DFT results

compound  space group  functional  result  measured
tetragonal PdSn2  I41/acd, tetragonal  r2SCAN+D3  volume 21 Å³/atom  volume = 21.37 Å³/atom (diffraction)
tetragonal HoAu2  I4/mmm, tetragonal  OFR2  formation energy -0.9 eV/atom  -
orthorhombic PtSi  Pnma  LAK  lattice constant a 5.702 Å; lattice constant b 3.606 Å; lattice constant c 6.008 Å  a = 5.93 Å (oP8, on the paper's own axes)
monoclinic K2CuGa3Se6  C2/c, monoclinic  vdW-DF-cx  volume 26 Å³/atom  volume = 26.18 Å³/atom (293 K, diffraction)
NaVSi2O6  C2/c  LDA  volume 10 Å³/atom  volume = 10.67 Å³/atom (diffraction)
orthorhombic copper germanate  Pmma, orthorhombic  r2SCAN+rVV10, with HSE06's ε∞  static dielectric constant 7  -
rhombohedral B4C  R-3m  MS2  longitudinal speed of sound 14.1 km/s; transverse speed of sound 8.74 km/s; Debye temperature 1472 K  longitudinal speed of sound = 14.3 km/s, transverse speed of sound = 8900 m/s (300 K), Debye temperature = 1300 K (rhombohedral)
rhombohedral cesium germanium bromide  R3m, rhombohedral  revTPSS  lattice constant a 7.958 Å; lattice constant c 10.007 Å  a = 7.905, c = 9.976 Å (powder X-ray diffraction)